Calculated properties

Crystal, Space group, System, experiment, Theory, Atomic volume [A^3/atom]
scheelite-type YVO4, -, -, YVO4 (I41/amd): volume 13.28 Å³/atom (diffraction), r²SCAN+D3(BJ), 11.7
ZnSe, -, -, volume 22.55 Å³/atom (diffraction), SCAN, 22.4
ZrTiSn2S2Se6, Cm, -, -, r²SCAN+D3(BJ), 24.3
Y2ZnTiO6, "R-3, #148", -, -, DFT-PBEsol, 11.5
BaGa2Al4, "Cmmm, #65", -, -, r²SCAN+SOC, 21.1
GaPSe4, "P-42c, #112", -, -, r²SCAN+D3(BJ), 27.6
La2CuAuZn4Ge2, Amm2, -, -, hybrid DFT (HSE06), 19.8
CaNiAu, "Imma, #74", -, -, PET-OMat-S (machine-learned potential), 18.4
Si5CGe4, "R3m, #160", -3% uniaxial strain along [0001], -, GFN1-xTB (tight binding), 20.3
MnFePtAl, "F-43m, #216", -, -, DFT-PBEsol, 12.7
BeInAlSe3S, P1, -, -, mBEEF, 23.8
Li3Tl, "Fm-3m, #225", -0.5% biaxial strain in the (111) plane, unstrained Li3Tl (Fm-3m): volume 18.55 Å³/atom (diffraction), HISS, 18.4
Mg3AuGa3Ge2, "P-62m, #189", -, -, r²SCAN+SOC, 18.1
Ir5LiAl4, "P4/mmm, #123", -, -, DFT-PBEsol, 13.0
ordered Sn0.1Si0.9, "Imm2, #44", -, -, GFN1-xTB (tight binding), 22.7
ordered HfIn0.5Ga0.5, "Amm2, #38", -, -, PET-OMat-S (machine-learned potential), 20.5
Cu2FeSiSe4, "Fmm2, #42", -, -, SevenNet-0 (machine-learned potential), 21.5
chalcopyrite CuGaS2, "I-42d, #122", +0.75% biaxial strain in the (001) plane, unstrained CuGaS2 (I-42d): volume 18.72 Å³/atom (diffraction), MS-PBEl, 19.1
LaPtI, "P-3m1, #164", +2.25% biaxial strain in the (0001) plane, -, MACE-MPA-0+D3(BJ) (machine-learned potential), 32.7
ordered Sn0.5Ge0.5, "R-3m, #166", at 2 GPa, -, PET-MAD-S 1.6 (machine-learned potential), 28.3
ordered Sn0.125Ge0.625Si0.25, "Cmm2, #35", -, -, hybrid DFT (HSE06), 23.5
ordered Sc2S2Te0.5Se0.5, "C2/m, #12", -, -, DFT (r2SCAN), 24.0
TaGe2, "I4/mmm, #139", -, TaGe2 (P6222): volume 15.79 Å³/atom (diffraction), mBEEF, 15.7
KS, "P-6m2, #187", -, -, DFT (r2SCAN), 30.6